Li3TiV3O8 [R-3m, no. 166] / r2SCAN+U / energy of formation: -2.6 eV per atom
BeCo(SeO3)2 [P21, no. 4] / r2SCAN+U / volume: 12 Å³ per atom
Na2PdBr5 [C2/c, no. 15] / r2SCAN+rVV10 / energy of formation: -1.0 eV per atom
La3Au3Sb4 [I-43d], compare: elements / LDA / volume in LDA: 24.97 Å³ per atom / formation energy in LDA: -1.001 eV per atom
orthorhombic CsCu5S3 / PBE / volume: 19 Å³ per atom [experimental value: volume = 18.95 Å³/atom (300 K, diffraction)]
TlScSb2O8 [Imm2, no. 44] / r2SCAN+rVV10 / energy of formation: -1.9 eV per atom
BaHfTe3 [Pnma] / HSEsol / theoretical least direct gap: 0.78 eV / density: 6.98 g/cm³ / energy above competing phases: 48 meV/atom
Sc3Co4Al [P4/mmm, no. 123] / r²SCAN / theoretical band gap: 0.0 eV